Computed values

- TiCl$_4$ (titanium chloride) in P2/c, under biaxial strain of -1.6% in the (001) plane: PET-MAD-S 1.6+D3(BJ) (machine-learned potential) ΔE vs. the undeformed cell 1.076 meV atom⁻¹, mean in-plane stress (negative in compression) -0.458 GPa
- TaP (tantalum phosphide) in I4$_1$md, under uniaxial strain of -0.8% in the [100] direction: PET-OMAD-S (machine-learned potential) (remark: without LO-TO splitting) highest phonon wavenumber at q = 0 (without LO–TO splitting) 395 1/cm; vs experimental value: unstrained TaP (non-centrosymmetric body-centred tetragonal (NbAs type), I41md): highest zone-centre phonon 410.9 cm⁻¹ (single crystal, 300 K, polarized micro-Raman)
- In6PAs2Sb3 in Cm, -1% biaxial strain in the (100) plane: DFT-r2SCAN DOS near E$_F$ (about ±0.4 eV) 0.386 states/eV per atom, ΔE vs. the undeformed cell 1.502 meV atom⁻¹, mean in-plane stress (negative in compression) -0.969 GPa
- intermetallic Co$_2$Cu$_3$Al$_5$ in P4/mmm: DFT-PBE (remark: doubtful: the k-mesh, or the interpolation on it, may be too coarse) DOS near E$_F$ (about ±0.2 eV) 0.339 states/eV per atom, spin polarisation near the Fermi level 14.66 %
- Sr2SnNbO6 in Pmm2: SevenNet-0 (machine-learned potential) (remark: doubtful) wavenumber of the lowest-lying optical phonon at the Brillouin zone centre (negative if imaginary) 36.80 1/cm
- GaAlN2 in R3m, +3% biaxial strain in the (11-20) plane: DFT-r2SCAN cell volume per atom 11.4 Å^3/atom
- Mg$_3$HgF$_8$ (magnesium mercury fluoride) in C2/m: DFT-HSE06 calculated energy gap 5.40 eV
- γ-Y$_2$Si$_2$O$_7$: DFT (LDA) (remark: doubtful: it includes the strain energy of another functional's geometry) ΔE$_f$ -3.63 eV per atom